Simulation summary

Task: estimate the PET-OMat-S (machine-learned potential) result for intermetallic PdNi3In2 (P-6m2, no. 187).
Answer: mean atomic volume 17 Å³/atom

Q: What does GGA-PBE give for MoO6Te (P4/mmm, no. 123)?
A: The mean atomic volume is 15 Å³/atom.

Q: What does GGA-PBE give for the barium hafnium tin oxide Ba3HfSn2O9 (P4/mmm, no. 123) ((001) biaxial strain, ε = -2%)?
A: The mean atomic volume is 14 Å³/atom.

Task: estimate the GGA-PBE result for AlB3N4 (P-43m) (+4.5% uniaxial strain along [111]).
Answer: a 3.883 Å, mass density 3.280 g/cm^3, average nearest-neighbor distance ⟨dNN⟩ 1.638 Å, shortest Al–neighbor distance in the first coordination shell 1.795 Å, d_max from Al to its first coordination shell 1.827 Å and mean lateral strain ε_lat -0.598 %

Q: What does GGA-PBEsol give for CdZn2SSe2 (P3m1) (at 0.5 GPa)?
A: The relative volume variation is -0.751 %.

Q: What does GGA-PBE give for cubic double perovskite Ba2NbO6Y?
A: The calculated minimum vertical band gap is 2.973 eV.
Experiment gives it a band gap of 3.8 eV (powder, diffuse reflectance).

Task: estimate the LDA result for rock-salt AgCl ((001) biaxial strain, ε = -0.5%).
Answer: electron band mass 0.25 mₑ
When unstrained AgCl (Fm-3m) is measured, the electron mass is 0.302 m_e.

Task: estimate the rVV10 result for CdI2-type Br2Co.
Answer: calculated energy gap 0.4 eV
In the lab, Br2Co (P-3m1) shows a band gap of 3.0 eV (film, 1 layer, scanning tunnelling spectroscopy).

Task: estimate the MS2 result for intermetallic MnFe3 (P2/m, no. 10).
Answer: density of states within about 0.2 eV of the Fermi energy 0.684 states/eV per atom, Fermi-surface average of vF 4.073 10⁵ m/s, degree of spin polarisation around EF 27.11 % and largest on-site spin moment 2.160 μ_B

Q: What does PBE+D3(BJ) give for AlBN2 (P-3m1, no. 164)?
A: The a is 2.866 Å, the lattice parameter c is 13.79 Å, the mass density is 2.227 g/cm^3 and the average nearest-neighbor distance ⟨dNN⟩ is 1.655 Å.

Task: estimate the HSE06@PBE result for ferroelectric LiNbO3 (R3c, no. 161) (ε_[11-20] = +2%, uniaxial).
Answer: calculated energy gap 5.4 eV
Experimentally, unstrained LiNbO3 (trigonal, R3c) has a band gap of 4.0 eV.

Q: What does LDA give for ordered In0.25Ga0.75S (P3m1, no. 156)?
A: The calculated minimum vertical band gap is 1.187 eV.